Calculated properties

With DFT-r2SCAN, we obtain for a 2D form of ordered SnS0.5Se1.5 a hole eff. mass (directional harmonic avg.) of 0.415 m_e.
Calculations on MgCdZn2O4 (space group P1) with DFT-PBEsol yield a cell volume per atom of 13.5 Å^3/atom.
Calculations on TlSbO3 (space group R-3) with DFT-r2SCAN yield a calculated smallest valence-to-conduction band gap at the same k-point of 2.924 eV.
Calculations on ceria (ceric oxide) (space group Fm-3m) ((111) in-plane biaxial strain of +1%) with DFT-PBEsol yield a static relative permittivity of 29.0. In experiments on unstrained CeO2 (Fm-3m), the static permittivity is 23 (microwave dielectric resonator).
Calculations on V2AsPO8 (space group I-4) with LDA+U yield a maximum atom-resolved spin moment of 1.827 μB.
With MACE-MPA-0 (machine-learned potential), we obtain for CuRhAl (space group P3m1) a formation enthalpy of -0.29 eV per atom.
Calculations on L12 Pd3Au (space group Pm-3m) with MACE-MPA-0 (machine-learned potential) yield a cell volume per atom of 16.1 Å^3/atom.
Calculations on Ca5Ge3H (space group I4/mcm) (sheared by +2.25% between the [100] and [001] axes) with PET-OMat-S (machine-learned potential) yield an elastic strain energy of 1.229 meV atom⁻¹ and a shear stress of 0.726 GPa.
Calculations on Pb3GaPO7 (space group P63mc) with DFT-r2SCAN (remark: doubtful) yield a hole eff. mass (directional harmonic avg.) of 1.441 m_e.
Calculations on NaCl-type lithium iodide with HSE06@PBE yield a calculated energy gap of 5.23 eV. As measured, it has a band gap of 6.1 eV (rock salt, mostly low-temperature values).
With DFT-PBE, we obtain for Nb2V2GeSi (space group P4mm) (at the lattice parameters of Hf2V2GeSi) a density of states within about 0.2 eV of the Fermi energy of 0.583 states/eV per atom.
Calculations on cubic perovskite potassium tin triiodide with DFT-PBEsol yield a cell volume per atom of 45.7 Å^3/atom.
With DFT-PBE, we obtain for V2O5 (divanadium pentoxide) (space group P2/m) (pressurized to 5 GPa) a cell volume per atom of 12.7 Å^3/atom. In the lab, V2O5 (Pmmn) at ambient pressure shows a volume of 12.65 Å³/atom (diffraction).
Calculations on CuIn2 (space group C2/m) with DFT-PBEsol yield an a-axis length of 5.786 Å, a lattice parameter b of 3.236 Å, a cell length c of 6.363 Å, a density of 8.173 g/cc, a mean nearest-neighbour distance of 2.689 Å and a conventional unit cell angle β of 90.44 °.
Calculations on Tl2LiInCl6 (space group P-3m1) with DFT-PBE yield a calculated smallest valence-to-conduction band gap at the same k-point of 3.564 eV.
Calculations on Sn3S4Se2 (space group Cm) ((001) in-plane biaxial strain of -2.25%, no out-of-plane cell relaxation) with PBE+D3(BJ) yield a calculated smallest valence-to-conduction band gap at the same k-point of 0.937 eV.